Simulation summary

Formula; Space group; System; experiment; Functional; Remark; Result
ordered Sn0.125Ge0.875; Amm2; -; -; PET-OMAD-S (machine-learned potential); -; average volume per atom 24.2 Å³ per atom
ordered Bi2S1.5Te1.5; Cm; +2.4% biaxial strain in the (100) plane, other dimensions held; -; PBE+D3(BJ); -; electron effective mass 0.25 m0
WTe2; -; sheet, -0.8% uniaxial strain in its plane, at right angles to a shortest lattice vector; -; r²SCAN+rVV10; -; E_vac − E_VBM 4.87 eV
Heusler TiCo2Mn; Fm-3m; +3.6% shear strain between [110] and [001]; -; PET-OMat-S (machine-learned potential); -; "elastic strain energy 5.246 meV per atom; shear stress τ 3.749 GPa"
ZrTa4C5; C2/m; +1.6% biaxial strain in the (001) plane; -; PBEsol; -; average volume per atom 11.5 Å³ per atom
PbTeO3; P21/m; -1% uniaxial strain along [010]; -; r2SCAN; -; "first-shell Pb bond distance (max.) 2.732 Å; strain averaged over the two transverse directions 0.349 %"
Sn8S2Se3Te3; Pmm2; -2% biaxial strain in the (010) plane; -; PBE; -; "elastic strain energy 5.193 meV per atom; avg. in-plane stress (+ = tension) -1.447 GPa"
AlNbO4; P-421m; -; -; HSE06; -; computed E_gap 4.25 eV
FePtPdNi; Pmmm; -; -; PET-OMat-S (machine-learned potential); -; average volume per atom 13.6 Å³ per atom
Zn2SnGeO6; R3; -; -; PBEsol; without LO-TO splitting; highest-frequency Γ mode without LO–TO splitting 695 cm-1
La5Sn3; P63/mcm; -; -; RPBE; -; N(E) within ~0.4 eV of E_F 1.084 states/eV per atom
ordered Hf0.5Zr0.5N; P4/mmm; P4/mmm order with 67% unlike pairs; -; PET-OMat-S (machine-learned potential); -; average volume per atom 11.9 Å³ per atom
GeH; P42/mmc; -; -; PBE; -; E_f 0.55 eV atom⁻¹
Fe4Co3Ni; P4/mmm; -; -; PBE; -; "length of lattice vector a 4.024 Å; c-axis length 5.674 Å; crystal density 8.292 g/cm³; nearest-neighbor distance averaged over all atoms 2.458 Å"
In; I4/mmm; +3% biaxial strain in the (001) plane; -; PBE; -; "N(E) within ~0.2 eV of E_F 0.493 states/eV per atom; mean Fermi speed 13.71 10⁵ m/s"
In5Al3P7As; Cm; +3% biaxial strain in the (001) plane; -; GFN1-xTB (tight binding); -; "elastic strain energy 9.695 meV per atom; avg. in-plane stress (+ = tension) 2.043 GPa"
CuPt-ordered In2PAs; R3m; -; -; r2SCAN; -; computed E_gap 0.48 eV
ordered Zr0.5Ti0.5C; P4/mmm; -; -; PBEsol; -; E_f -0.83 eV atom⁻¹
Ti6GaPb; P-6m2; +3% uniaxial strain along [11-20], other dimensions held; -; PBE; -; "elastic strain energy 6.775 meV per atom; tension-positive uniaxial stress 3.953 GPa"
SnSrTi2O6; P4mm; -; -; PBEsol; -; lowest optical phonon frequency at Γ (imaginary shown as negative) -100.7 cm-1
Pt3NiSi4; Pm; +3% biaxial strain in the (001) plane, other dimensions held; -; PBE; -; "N(E) within ~0.2 eV of E_F 0.288 states/eV per atom; elastic strain energy 28.50 meV per atom; avg. in-plane stress (+ = tension) 9.666 GPa"
HfNb5CN5; P3m1; -; -; PBE; -; N(E) within ~0.4 eV of E_F 0.394 states/eV per atom
wurtzite ZnSe; -; -2% biaxial strain in the (0001) plane; unstrained ZnSe (P63mc): volume 22.39 Å³/atom (diffraction); PBE; -; average volume per atom 22.9 Å³ per atom
BaCaMn2O6; P4/mmm; +1% biaxial strain in the (001) plane; -; PBE; "not the ground state; doubtful"; "N(E) within ~0.2 eV of E_F 0.288 states/eV per atom; spin polarization around the Fermi energy 92.87 %"
MgZr3; Pm-3m; -; -; r2SCAN; -; "N(E) within ~0.2 eV of E_F 1.050 states/eV per atom; mean Fermi speed 2.299 10⁵ m/s"
ordered SnS1.5Se0.5; P3m1; -; -; PBE+D3(BJ); -; compression modulus 35 GPa
AgAu2; Cmmm; -; -; SevenNet-l3i5 (machine-learned potential); -; average volume per atom 18.5 Å³ per atom
Bi2O3; P-3m1; at 3 GPa; Bi2O3 (P-421c) at ambient pressure: volume 16.91 Å³/atom (diffraction); PBE; -; average volume per atom 15.4 Å³ per atom
GeSb2Te4; -; 2D form; -; SevenNet-0 (machine-learned potential); -; lowest optical phonon frequency at Γ (imaginary shown as negative) 26.48 cm-1
Zn2SnO4; Pbam; +1% biaxial strain in the (001) plane, other dimensions held; -; PBE; doubtful; orientationally averaged effective hole mass (harmonic average) 5.308 m0
HfTiO4; I-4m2; +2% biaxial strain in the (001) plane, other dimensions held; -; PBEsol; -; "elastic strain energy 13.68 meV per atom; avg. in-plane stress (+ = tension) 8.700 GPa"
Zn2HgS2Se; Cm; -; -; MACE-MPA-0 (machine-learned potential); -; E_f -0.56 eV atom⁻¹